Computed values

1. TaW2N3 [R32, rhombohedral]: r²SCAN mean atomic volume 10 Å³/atom
2. RbAgH2I4 [I222, orthorhombic]: PBEsol+D3 mean atomic volume 31 Å³/atom
3. ScCuPb [F-43m, cubic]: DFT-LDA mean atomic volume 20 Å³/atom
4. In3GaP3As [Pm, monoclinic], -1.5% (001) biaxial strain: TM mean atomic volume 24 Å³/atom
5. ScIn2Te2S2 [Cm, monoclinic]: HSE mean atomic volume 27 Å³/atom
6. Pb4CdS3Se2 [R3m, rhombohedral]: HSE03+SOC mean atomic volume 27 Å³/atom
7. CuAl [P4_2/mmc, tetragonal]: GGA-PBEsol mean atomic volume 13 Å³/atom; vs experiment: CuAl (C2/m): volume = 14.03 Å³/atom (diffraction)
8. Rb2AcYS4 [P2/m, monoclinic]: TM mean atomic volume 30 Å³/atom
9. NaO [P6_3/mmc, hexagonal], external pressure of 3 GPa: GGA-PBEsol mean atomic volume 12 Å³/atom; vs experiment: NaO (P-62m) at ambient pressure: volume = 12.40 Å³/atom (diffraction)
10. SrSc2Te4 [P2/m]: GGA-PBEsol mean atomic volume 32 Å³/atom
11. MgLaAgSi2 [I-4m2]: mBEEF mean atomic volume 20 Å³/atom
12. BaSrAl4O8 [P-31m]: rMS-RPBEl mean atomic volume 14 Å³/atom
13. BaCdAl2Si [Imm2, orthorhombic]: GGA-PBEsol mean atomic volume 23 Å³/atom
14. Nb2CN [Pmma, orthorhombic]: r²SCAN mean atomic volume 11 Å³/atom
15. KZnSb [P-6m2, hexagonal]: HSE mean atomic volume 32 Å³/atom; vs experiment: KZnSb (P63/mmc): volume = 31.24 Å³/atom (diffraction)
16. ScPd2Ag [P4/mmm]: r²SCAN+D3(BJ)-ATM+SOC mean atomic volume 16 Å³/atom